- AlAuNi₂ [P4/mmm]: rSCAN atomic volume 13 Å³/atom
- BiCdS₂Br [C2/m]: PET-OMat-S+D3(BJ) (machine-learned potential) atomic volume 25 Å³/atom; vs measured: volume 24.94 Å³/atom (293 K, diffraction)
- ZnCaNa₂F₆ [Fm3̄m]: PET-MAD-S 1.6 (machine-learned potential) atomic volume 15 Å³/atom
- La3Au2Zn [P4/mmm]: DFT (PBEsol) atomic volume 25 Å³/atom
- PdNi₃ [Fmmm]: r2SCAN+rVV10 atomic volume 12 Å³/atom
- CdZn4SeTe4 [R3m], +2.4% biaxial strain in the (10-10) plane: Stillinger-Weber (force field) atomic volume 29 Å³/atom
- YSrB₂O₆ [R3̄]: rMS-RPBEl atomic volume 14 Å³/atom
- YSrNO [P4/mmm]: SCAN atomic volume 16 Å³/atom
- Cd₂BaGe₂ [Fmmm]: BEEF-vdW atomic volume 27 Å³/atom; vs measured: Cd2BaGe2 (I4/mmm): volume 25.03 Å³/atom (298 K, diffraction)
- ZrTe₂ [R3̄m]: HSE06+D3(BJ) atomic volume 28 Å³/atom
- Au₄Ag₂Mg₃Ca₃ [Cm]: PET-OMat-S (machine-learned potential) atomic volume 22 Å³/atom
- Ga₂InPSb₂ [P3m1], at 6 GPa: PET-OMat-S (machine-learned potential) atomic volume 26 Å³/atom
- Ag2HgGeTe4 [I-4], -1.5% biaxial strain in the (001) plane: DFT-LDA atomic volume 30 Å³/atom
- MgSr₄AsP₇ [Cm]: DFT (PBEsol) atomic volume 24 Å³/atom
- Pd₂LaMgGe [I4̄m2]: rev-vdW-DF2 atomic volume 21 Å³/atom
- Ti2MoGe2 [C2/m]: r2SCAN+SOC atomic volume 16 Å³/atom
- IrBa₂O₃ [Immm]: DFT (PBEsol) atomic volume 17 Å³/atom
- Ga₂AgTa [P4/mmm]: MACE-MPA-0 (machine-learned potential) atomic volume 16 Å³/atom
- ordered Mg₀.₅Zn₀.₅O [P6̄m2], +1.6% uniaxial strain along [1-100]: DFT-LDA atomic volume 11 Å³/atom
- ordered Zr₀.₂₅Ti₀.₇₅S₂ [R3̄m]: HISS atomic volume 21 Å³/atom
- ordered Ga₀.₅Al₀.₅As [Pmm2]: DFT (PBEsol) atomic volume 23 Å³/atom
- AuHg2BSe4 [I-4]: DFT (PBEsol) atomic volume 23 Å³/atom
- bcc Pb: PET-OMAD-S (machine-learned potential) atomic volume 30 Å³/atom; vs measured: Pb (Fm-3m): volume 30.32 Å³/atom (diffraction)
- Mg3Sc3Zn2Al [P-62m]: MS0 atomic volume 20 Å³/atom